At the PET-OMat-S (machine-learned potential) level, rock-salt BaTe shows a B_0 of 28 GPa. Experiment gives BaTe (Fm-3m) a bulk modulus of 29.4 GPa.